Computed values

We ran DFT-PBEsol on Al3N2As (space group P3m1, #156) and found that its electronic DOS in a window of about ±0.2 eV centered on the Fermi energy is 0.192 states/eV per atom, its direction-averaged ωp is 4.496 eV, its in-plane Drude plasma frequency is 4.844 eV, its ħω_p,c is 3.701 eV, its ρ0λ averaged over transport directions is 18.04 10⁻¹⁶ Ω m² and its basal-plane ρλ is 16.03 10⁻¹⁶ Ω m².
We ran DFT-PBEsol on rock-salt CdO (at a pressure of 8 GPa) (remark: doubtful) and found that its electronic DOS in a window of about ±0.2 eV centered on the Fermi energy is 0.040 states/eV per atom.
When fluorite-type PtGa2 (space group Fm-3m, #225) is calculated with DFT-PBE, the electronic DOS in a window of about ±0.2 eV centered on the Fermi energy is 0.428 states/eV per atom and the mean magnitude of the group velocity on the Fermi surface is 9.594 10⁵ m/s.
We ran DFT (r2SCAN) on NbRu2 (space group I4/mmm, #139) (lattice fixed to that of MoRu2) and found that its electronic DOS in a window of about ±0.2 eV centered on the Fermi energy is 0.820 states/eV per atom, its mean magnitude of the group velocity on the Fermi surface is 4.362 10⁵ m/s, its direction-averaged ωp is 6.166 eV, its in-plane Drude plasma frequency is 7.026 eV, its ħω_p,c is 3.914 eV and its ρ0λ averaged over transport directions is 7.224 10⁻¹⁶ Ω m².
When AsAlNSb (space group R3m, #160) is calculated with DFT-PBE, the electronic DOS in a window of about ±0.2 eV centered on the Fermi energy is 0.056 states/eV per atom.
When AgAl3 (space group P4/mmm, #123) is calculated with DFT (LDA), the electronic DOS in a window of about ±0.2 eV centered on the Fermi energy is 0.335 states/eV per atom.
We ran PW91 on face-centered cubic Ag ((001) biaxial strain, ε∥ = -3%, ε⊥ = 0) and found that its electronic DOS in a window of about ±0.2 eV centered on the Fermi energy is 0.250 states/eV per atom, its mean magnitude of the group velocity on the Fermi surface is 14.55 10⁵ m/s, its direction-averaged ωp is 9.490 eV, its in-plane Drude plasma frequency is 9.487 eV, its ħω_p,c is 9.495 eV and its ρ0λ averaged over transport directions is 8.063 10⁻¹⁶ Ω m². Measurements on unstrained Ag (Fm-3m) find a plasma energy of 9.2 eV (optical constants), a plasma energy of 9.2 eV (Drude fit with constant interband permittivity) and a plasma energy of 9.01 eV (Drude fit by eye to infrared optical constants).
When NiZn3 (space group P4/mmm, #123) (lattice fixed to that of NiCu3) is calculated with DFT (LDA), the electronic DOS in a window of about ±0.2 eV centered on the Fermi energy is 0.374 states/eV per atom.
We ran DFT-PBE on HfZrC2 (space group P4/nmm) and found that its electronic DOS in a window of about ±0.2 eV centered on the Fermi energy is 0.145 states/eV per atom.
We ran DFT-PBEsol on L12 NbIr3 and found that its electronic DOS in a window of about ±0.2 eV centered on the Fermi energy is 0.394 states/eV per atom, its mean magnitude of the group velocity on the Fermi surface is 6.089 10⁵ m/s, its G_VRH is 221.8 GPa, its polycrystalline Young's modulus (Hill) is 549.0 GPa, its second-order elastic constant C11 is 569.3 GPa and its second-order elastic constant C12 is 238.7 GPa.
When ZrC2 (space group P6/mmm, #191) is calculated with DFT-PBEsol, the electronic DOS in a window of about ±0.2 eV centered on the Fermi energy is 0.290 states/eV per atom, the mean magnitude of the group velocity on the Fermi surface is 8.583 10⁵ m/s, the direction-averaged ωp is 8.360 eV, the in-plane Drude plasma frequency is 8.802 eV, the ρ0λ averaged over transport directions is 6.705 10⁻¹⁶ Ω m² and the basal-plane ρλ is 6.163 10⁻¹⁶ Ω m².
When LiAg7 (space group Fm-3m, #225) is calculated with AM05, the electronic DOS in a window of about ±0.2 eV centered on the Fermi energy is 0.287 states/eV per atom, the G_VRH is 37.44 GPa, the polycrystalline Young's modulus (Hill) is 99.77 GPa, the second-order elastic constant C11 is 122.5 GPa, the second-order elastic constant C12 is 87.61 GPa and the second-order elastic constant C44 is 62.03 GPa.
When fluorite-type CoSi2 (space group Fm-3m) (+1.5% uniaxial strain along [001], other dimensions held) is calculated with WC, the electronic DOS in a window of about ±0.2 eV centered on the Fermi energy is 0.343 states/eV per atom and the mean magnitude of the group velocity on the Fermi surface is 7.457 10⁵ m/s.
When NiH (space group Fm-3m, #225) is calculated with DFT (r2SCAN), the electronic DOS in a window of about ±0.2 eV centered on the Fermi energy is 0.379 states/eV per atom, the mean magnitude of the group velocity on the Fermi surface is 4.449 10⁵ m/s, the direction-averaged ωp is 5.835 eV and the ρ0λ averaged over transport directions is 6.953 10⁻¹⁶ Ω m².
We ran DFT-PBE on niccolite (NiAs) (uniaxially strained by +1.5% along [0001]) and found that its electronic DOS in a window of about ±0.2 eV centered on the Fermi energy is 0.522 states/eV per atom and its mean magnitude of the group velocity on the Fermi surface is 6.022 10⁵ m/s.
We ran DFT-PBE on Cr3Si-type Nb3Sb (uniaxially strained by -1.2% along [001]) (remark: doubtful) and found that its electronic DOS in a window of about ±0.2 eV centered on the Fermi energy is 0.482 states/eV per atom.
When rock-salt YAs is calculated with WC, the electronic DOS in a window of about ±0.2 eV centered on the Fermi energy is 0.116 states/eV per atom, the direction-averaged ωp is 2.521 eV and the ρ0λ averaged over transport directions is 56.12 10⁻¹⁶ Ω m².
We ran DFT-PBEsol on LiPb2Sn (space group Fm-3m, #225) and found that its electronic DOS in a window of about ±0.2 eV centered on the Fermi energy is 0.566 states/eV per atom, its mean magnitude of the group velocity on the Fermi surface is 7.957 10⁵ m/s, its second-order elastic constant C11 is 33.72 GPa, its second-order elastic constant C12 is 47.76 GPa and its second-order elastic constant C44 is 11.34 GPa.
We ran revPBE on YHg (space group Pm-3m) (on the lattice of YZn) and found that its electronic DOS in a window of about ±0.2 eV centered on the Fermi energy is 1.088 states/eV per atom and its mean magnitude of the group velocity on the Fermi surface is 3.402 10⁵ m/s.
When rutile RuO2 ((001) biaxial strain, ε = -3%) is calculated with DFT-PBE, the electronic DOS in a window of about ±0.2 eV centered on the Fermi energy is 0.519 states/eV per atom, the energy relative to the unstrained structure is 25.43 meV per atom and the average in-plane stress (tensile positive) is -13.43 GPa.
We ran DFT-PBEsol on LiIrGa2 (space group Fm-3m, #225) and found that its electronic DOS in a window of about ±0.2 eV centered on the Fermi energy is 0.387 states/eV per atom, its mean magnitude of the group velocity on the Fermi surface is 8.157 10⁵ m/s, its G_VRH is 43.44 GPa, its polycrystalline Young's modulus (Hill) is 118.1 GPa, its second-order elastic constant C11 is 158.3 GPa and its second-order elastic constant C12 is 130.7 GPa.
When VZrC2 (space group P-6m2, #187) is calculated with DFT-PBE, the electronic DOS in a window of about ±0.2 eV centered on the Fermi energy is 0.353 states/eV per atom and the mean magnitude of the group velocity on the Fermi surface is 4.096 10⁵ m/s.
When Ga2CS (space group P63/mmc, #194) (lattice fixed to that of Ti2CS) is calculated with DFT-PBE, the electronic DOS in a window of about ±0.2 eV centered on the Fermi energy is 0.206 states/eV per atom.
We ran DFT (r2SCAN) on GaAu (space group P4/nmm) and found that its electronic DOS in a window of about ±0.2 eV centered on the Fermi energy is 0.283 states/eV per atom, its direction-averaged ωp is 6.855 eV, its in-plane Drude plasma frequency is 6.873 eV, its ħω_p,c is 6.820 eV, its ρ0λ averaged over transport directions is 11.88 10⁻¹⁶ Ω m² and its basal-plane ρλ is 11.87 10⁻¹⁶ Ω m².
When TiNbC2 (space group P4/mmm) is calculated with DFT-PBE, the electronic DOS in a window of about ±0.2 eV centered on the Fermi energy is 0.324 states/eV per atom and the mean magnitude of the group velocity on the Fermi surface is 6.218 10⁵ m/s.
When L12 LaSn3 (space group Pm-3m) is calculated with DFT-PBEsol (remark: doubtful), the electronic DOS in a window of about ±0.2 eV centered on the Fermi energy is 0.584 states/eV per atom and the mean magnitude of the group velocity on the Fermi surface is 6.270 10⁵ m/s.
We ran DFT (r2SCAN) on rock-salt ScS (space group Fm-3m, #225) ((111) biaxial strain, ε∥ = +3%, ε⊥ = 0) and found that its electronic DOS in a window of about ±0.2 eV centered on the Fermi energy is 0.556 states/eV per atom, its mean magnitude of the group velocity on the Fermi surface is 6.945 10⁵ m/s, its direction-averaged ωp is 6.282 eV, its in-plane Drude plasma frequency is 6.274 eV, its ħω_p,c is 6.297 eV and its ρ0λ averaged over transport directions is 9.180 10⁻¹⁶ Ω m².
When RuWMo2 (space group Fm-3m, #225) is calculated with DFT-PBEsol, the electronic DOS in a window of about ±0.2 eV centered on the Fermi energy is 1.228 states/eV per atom, the mean magnitude of the group velocity on the Fermi surface is 3.753 10⁵ m/s, the G_VRH is 97.04 GPa, the polycrystalline Young's modulus (Hill) is 262.5 GPa, the second-order elastic constant C11 is 394.0 GPa and the second-order elastic constant C12 is 248.3 GPa.
When Heusler YCu2In (space group Fm-3m) is calculated with DFT-PBEsol, the electronic DOS in a window of about ±0.2 eV centered on the Fermi energy is 0.342 states/eV per atom, the mean magnitude of the group velocity on the Fermi surface is 6.759 10⁵ m/s, the G_VRH is 42.83 GPa, the polycrystalline Young's modulus (Hill) is 112.1 GPa, the second-order elastic constant C11 is 142.3 GPa and the second-order elastic constant C12 is 75.14 GPa.
When alpha-Bi (at a pressure of 1 GPa) is calculated with DFT (LDA) (remark: doubtful), the electronic DOS in a window of about ±0.2 eV centered on the Fermi energy is 0.051 states/eV per atom.
We ran WC on Cr3Si-type Nb3Os and found that its electronic DOS in a window of about ±0.2 eV centered on the Fermi energy is 0.659 states/eV per atom.
When L12 HfAl3 is calculated with DFT-PBE, the electronic DOS in a window of about ±0.2 eV centered on the Fermi energy is 0.443 states/eV per atom and the mean magnitude of the group velocity on the Fermi surface is 8.045 10⁵ m/s.